DFT-r2SCAN predicts that W3SiO8 (C222) has a formation energy of -2.05 eV per atom.
HSE06+D3(BJ) gives ordered TaWS3.5Te0.5 (P3m1) a density of states within about 0.4 eV of the Fermi level of 0.295 states/eV per atom.
DFT-PBEsol predicts that Si8C2Sn5Ge (I-42m) (remark: doubtful: the cell and its end members may not have kept one structure) has an energy of mixing from Si4CGe3 and Si4CSn3 in the P-4m2 structure of 12.45 meV/atom.
DFT-PBEsol gives Ba2ZrTaO6 (Fm-3m) a bulk modulus of 177 GPa.
HISS gives Ba2MgO3 (C2/c) a computed band gap of 5.78 eV.
DFT-PBEsol gives the Tl2HgSe2(0 1 0) surface (Pbam) (d_slab = 5.7 Å) a surface energy of 0.28 J/m².
DFT-r2SCAN gives the TiVGe(0 0 1) surface (Pnma) (d_slab = 16.0 Å) a computed band gap of 0.00 eV.
optB88-vdW gives Hf6ZrNbN8 (C2) a computed band gap of 0.00 eV.
DFT-r2SCAN predicts that the Ir3Si2(11-20) surface (P-3m1) (d_slab = 6.0 Å) has a surface energy of 2.35 J/m².
HISS gives the ordered Zr0.8Ti0.2C(1 1 0) surface (I4/mmm) (d_slab = 6.9 Å) a computed band gap of 0.00 eV.
DFT-PBEsol predicts that a neutral vacancy on the C sublattice (site 1 of 2) in Zr4C3P (P63/mmc) (supercell of 48 atoms) has a density of states within about 0.4 eV of the Fermi level of 0.277 states/eV per atom.
DFT-HSE06 gives N substituting for C in ScZrSnC (P-6m2) (1 in 8) a density of states within about 0.4 eV of the Fermi level of 0.277 states/eV per atom.
OFR2 gives the AuCu3(1 0 0) surface (I4/mmm) (d_slab = 3.7 Å) a density of states within about 0.2 eV of the Fermi level of 0.348 states/eV per atom.
HISS gives TiRhPtZn (I-4m2) a density of states within about 0.4 eV of the Fermi level of 0.268 states/eV per atom.
DFT-HSE06 gives a neutral P-on-Sb antisite in ordered GaP0.625Sb0.375 (R3) (supercell of 32 atoms) a computed widest gap near the Fermi level of 0.235 eV and a computed gap between filled and empty levels of 0.235 eV.
rev-vdW-DF2 predicts that Na3AgAu2C6 (C2/m) (remark: doubtful: it includes the strain energy of another functional's geometry) has an energy of mixing from NaAgC2 and NaAuC2 in the P4/mmm structure of -2.348 meV/atom.
SCAN+rVV10 predicts that a neutral vacancy on the Ag sublattice (5-fold site) in Ba2AuAg3Sn4 (P-4m2) (30-atom cell, chemical potentials of the pure elements) (remark: doubtful: it includes the strain energy of another functional's geometry) has a formation energy of 0.86 eV.
DFT-r2SCAN gives the Sc4PtNi3(11-20) surface (R-3m) (d_slab = 6.7 Å) a work function of 3.66 eV.
DFT-HSE06 predicts that a P substitutional on Mo in 2H-molybdenum ditelluride (1 out of 8) (remark: doubtful: it includes the strain energy of another functional's geometry) has a substitution energy of 3.40 eV.
DFT-r2SCAN gives a neutral Y-on-Mg antisite (site 1 of 2) in Mg2YBiO6 (R3) (supercell of 40 atoms) a mean outward shift of the defect site's first shell of neighbours of 0.091 Å and a largest shift of a host atom of 0.165 Å.
BEEF-vdW gives LuCu2O4 (I41/a) a density of states within about 0.4 eV of the Fermi level of 0.361 states/eV per atom, a spin polarisation near the Fermi level of 38.51 % and a largest spin moment on one atom of 0.254 μB.
DFT-r2SCAN gives Rb2CoF6 (Fm-3m) a lattice constant a of 8.485 Å, a density of 3.739 g/cm³, a mean distance to the nearest neighbour of 2.109 Å and a mean distance from Rb to its 12 nearest neighbours of 3.012 Å. When it is measured, a = 8.46 Å (diffraction).
DFT-PBEsol gives KMgAgSe2 (P2/c) a formation energy of -0.88 eV per atom.
DFT-PBEsol predicts that Ra2AsI (R-3m) has a computed widest gap near the Fermi level of 1.137 eV and a computed gap between filled and empty levels of 1.137 eV.
BEEF-vdW predicts that Mn substituting for Si in Zn2SiO4 (I-42d) (1 in 4) has a net spin moment of the cell of 2.999 μB and a largest spin moment on one atom of 2.593 μB.
DFT-PBEsol gives Fe8Ir (I4/mmm) (remark: without LO-TO splitting) a highest zone-center phonon of 342 cm⁻¹.
r2SCAN+D3(BJ) predicts that a neutral Se-on-S antisite in TaW3S2Se6 (P-6m2) (supercell of 48 atoms) has a density of states within about 0.4 eV of the Fermi level of 0.173 states/eV per atom.
DFT-r2SCAN gives NbRhCoGa (I-4m2) a density of states within about 0.4 eV of the Fermi level of 0.547 states/eV per atom.
PET-OMat-S (machine-learned potential) gives Pt2AgZn2 (P4/mbm) a volume of 16.0 Å³ per atom.
DFT-HSE06 gives Cd5ZnSe5Te (Pmm2) a computed widest gap near the Fermi level of 1.317 eV and a computed gap between filled and empty levels of 1.317 eV.
SevenNet-l3i5 (machine-learned potential) predicts that the Ta2Fe3Ga(10-10) surface (P63/mmc) (d_slab = 8.3 Å) has a surface energy of 2.22 J/m².
DFT-HSE06 gives the HfTaC2(1 0 0) surface (P4/nmm) (d_slab = 9.6 Å) a density of states within about 0.2 eV of the Fermi level of 0.298 states/eV per atom.